DFT results

- Si₃H, two-dimensional structure, outermost H replaced by F: DFT (PBEsol) theoretical minimum direct band gap 0.929 eV
- ScNbGa₂Sb₂ (space group Amm2): MACE-MPA-0 (machine-learned potential) Hill-averaged shear modulus GH 44.17 GPa, polycrystalline Young's modulus (Hill) 114.1 GPa
- Sn₃SSe₅ (space group P31m): rev-vdW-DF2 average volume per atom 25.7 Å3/atom
- NiAl, film, in (112̄0) orientation,, ~8 Å slab cut parallel to {110} of the cubic parent structure, with In occupying the outermost Al sites: DFT (PBEsol) D(E) averaged from about 0.2 eV below to about 0.2 eV above EF 0.677 states/eV per atom
- ScAl₃N₄ (space group Pm3̄m): DFT-LDA average volume per atom 8.9 Å3/atom
- AgBiOTe (space group P4/nmm), (100) surface, 6.1 Å film: SevenNet-l3i5 (machine-learned potential) γ_surf 0.43 J/m²
- BP (space group P6₃/mmc), two-dimensional structure, number of layers: 2: HSE06 hybrid DFT theoretical VBM–CBM gap 0.82 eV; vs experimental value: bulk BP (F-43m): band gap = 2.0 eV (298 K)
- NaCl-type RbBr(001) surface, 13.6 Å slab: DFT (PBE) γ_surf 0.09 J/m²
- SrSiN₂ (space group Cmce): DFT (PBEsol) average electron effective mass 0.42 m0
- gray As (space group R3̄m), two-dimensional structure, number of layers: 4: r2SCAN+D3(BJ) (remark: doubtful) electron work function 4.24 eV; vs experimental value: As (R-3m): work function = 3.75 eV (polycrystal, not well substantiated, photoelectric)
- Si₆Ge₂CSn₃ (space group Cm): LAK (remark: doubtful: it includes the strain energy of another functional's geometry) ΔEf 0.38 eV atom⁻¹
- HfZr2N3 (space group Immm): PET-OMat-S (machine-learned potential) (remark: without LO-TO splitting) highest-frequency Γ mode without LO–TO splitting 486 1/cm
- Hf2PbSi3N8 (space group Pm): DFT (PBE) (remark: doubtful: the cell and its end members may not have kept one structure) mixing enthalpy with respect to P6̄ Pb₃Si₃N₈ and P6̄ Hf₃Si₃N₈ 5.646 meV/atom
- SiGe3N4O2 (space group P1): DFT (PBEsol) K0 88 GPa
- tetragonal ZrO₂(100) surface, 10.8 Å slab: HSE06@PBE theoretical minimum direct band gap 5.399 eV; vs experimental value: ZrO2 (tetragonal, P42/nmc): smallest direct gap = 5.87 eV (film, nanostructure, 5 nm layers in Al2O3 nanolaminate, Al2O3 absorption subtracted, optical transmission and reflection)
- ferroelectric LiNbO₃: r2SCAN meta-GGA average volume per atom 10.6 Å3/atom; vs experimental value: volume = 10.61 Å³/atom (293 K, diffraction)
- InAlO₃ (space group R3c): DFT (PBEsol) (remark: doubtful) harmonic average of the effective mass of holes over crystal directions 2.666 m0
- Ga2NP (space group R3m), O substituting for N, 1 in 7: DFT-LDA D(E) averaged from about 0.4 eV below to about 0.4 eV above EF 0.106 states/eV per atom
- GaTe, two-dimensional structure: HSE06 hybrid DFT ionisation energy 5.64 eV
- Fe₅Co₄Pt (space group P4/mmm), Ni-for-Co substitution (13-fold site), 25% Ni doping: DFT (PBEsol) length of lattice vector a 2.709 Å, lattice parameter c 15.61 Å, mean dopant–neighbour distance over the 13 closest atoms 2.588 Å, volumetric strain based on volume per atom 0.067 %
- Be₂SeS (space group P4̄m2): DFT (PBE) mean clamped-ion dielectric constant 5.639, n_avg (long-wavelength limit, mean over directions) 2.375, linear birefringence (e-ray index minus o-ray index) 0.000
- TiSnO₄ (space group P2₁/c): DFT (PBE) theoretical VBM–CBM gap 1.84 eV
- ScCu2AlO4 (space group C2/m), neutral Al-on-Sc antisite, 32-atom cell: DFT (PBEsol) average outward relaxation of the first-neighbor shell around the defect -0.143 Å, maximum change in position of a host atom 0.154 Å
- TiTaNb₂N₄ (space group P3m1): DFT (PBE) D(E) averaged from about 0.4 eV below to about 0.4 eV above EF 0.303 states/eV per atom